First-principles data

ferric arsenate (I41md); DFT-r2SCAN; computed minimum direct band gap: 1.00 eV
CuCl2·2H2O (C2/m); r2SCAN+rVV10; volume: 12 Å³/atom [measured: CuH4Cl2O2 (Pmna): volume = 12.57 Å³/atom (diffraction)]
Si (Pmmn); DFT-r2SCAN; formation energy per atom: 0.1 eV/atom
InSnCl3 (Cmcm); DFT-HSE06; computed minimum direct band gap: 2.75 eV
Mg2VF6 (P42/mnm); DFT-r2SCAN; mass per unit volume: 3.47 g/cm3; decomposition energy (negative if stable): 4 meV per atom; cohesive energy per atom: 5.05 eV/atom
MgPd2 (Pnma); DFT-r2SCAN; mass per unit volume: 8.58 g/cm3; decomposition energy (negative if stable): -12 meV per atom; cohesive energy per atom: 3.89 eV/atom; total density of states (TDOS) at E_F: 0.20 per eV per atom
Li2Ni5O7 (C2/m); DFT-r2SCAN; computed bandgap energy: 0.0 eV
Fr3AlCl6 (Pbcm); r2SCAN+rVV10; magnetization M: 0.0 μB/atom
Cs2RbTaS4 (P21/c); DFT-HSE06; volume: 36 Å³/atom
LuIr3 (P63/mmc); DFT-PBE; formation energy per atom: -0.4 eV/atom
rubidium hexaiodostannate (Fm-3m), compare: elements; RPBE; V_RPBE: 53.50 Å³/atom; ΔE_f (RPBE): -0.868 eV/atom [measured: volume = 43.36 Å³/atom (diffraction)]
K3Mg4Se4Br3 (Pmc21); DFT-r2SCAN; formation energy per atom: -1.7 eV/atom